Calculated properties

Within HSE, a two-dimensional (2D) nanosheet of InSbS3 (remark: doubtful) is found to have an ionization energy of 6.63 eV.

Within HSE06+D3(BJ), β-cristobalite silica (space group I-42d, No. 122) is found to have a calculated direct gap E_g,dir of 7.519 eV. As measured, SiO2 (P42/mnm) has an optical gap of 8.75 eV (single crystal, 290 K, optical absorption threshold).

cubic AuIn (space group Pm-3m, No. 221) was studied in PBE+D3, where its formation energy from the elements equals -0.09 eV/atom. Measurements on AuIn (phase not stated) find a formation enthalpy of -10.8 kcal/mol (298.15 K).

10H-zinc sulfide (space group P6_3mc, No. 186) (-1% uniaxial strain along [11-20]) was studied in PBE0@PBE, where its calculated direct gap E_g,dir equals 4.070 eV. Measurements on unstrained ZnS (β, F-43m) find a band gap of 3.66 eV.

orthorhombic ScVSi2 (space group Pmn2_1, No. 31) (-2% biaxial strain in the (001) plane) was studied in PET-MAD-S 1.6 (machine-learned potential), where its volume equals 14.8 Å3/atom.

Within r²SCAN, tetragonal FePt2Ni (space group P4/mmm, No. 123) (remark: doubtful: it includes the strain energy of another functional's geometry) is found to have a formation energy from the elements of -0.30 eV/atom.

karelianite (vanadium sesquioxide) was studied in GGA-PBEsol, where its magnetization M equals 0.44 Bohr magnetons per atom.

Within rSCAN, hexagonal manganese selenide (space group P6_3/mmc, No. 194) (+3.6% biaxial strain in the (11-20) plane) (remark: not the ground state) is found to have a DOS within ~0.2 eV of E_F of 0.496 states/eV per atom, an average Fermi velocity of 3.785 10⁵ m/s, a spin polarisation near the Fermi level of 23.84 % and a largest single-site spin moment (m_max) of 4.293 Bohr magnetons.

monoclinic GaAl5Sb6 (space group Pm, No. 6) (+1.12% shear strain between [010] and [100]) was studied in HSE06@PBE, where its calculated direct gap E_g,dir equals 1.460 eV.

rhombohedral HfSnO4 (space group R-3m, No. 166) was studied in PW91, where its calculated direct gap E_g,dir equals 2.895 eV.

Within GGA-PBE, tetragonal SrPbHf2O6 (space group P4/mmm, No. 123) is found to have a bulk modulus of 162 GPa.

monoclinic Pb8SSe3Te4 (space group C2/m, No. 12) was studied in optB88-vdW, where its volume equals 33.0 Å3/atom.

cubic manganese disulfide (space group Pa-3, No. 205) (spins ferromagnetic) was studied in r²SCAN, where its magnetization M equals 0.33 Bohr magnetons per atom.

Within GGA-PBE, HfZr2SiO8 (space group I-4) (on the lattice of HfZr2TiO8) is found to have a mean NN distance of 1.910 angstrom and a mean Si-site bond distance (CN = 4) of 1.688 angstrom.

monoclinic Ta2WCN2 (space group Pm, No. 6) (+1.2% biaxial strain in the (010) plane) was studied in LDA, where its calculated energy band gap equals 0.00 eV.

Within r2SCAN+D4, rhombohedral BiAlO3 (space group R3c) (at 2.5 GPa, started as R3c) is found to have a calculated energy band gap of 3.26 eV.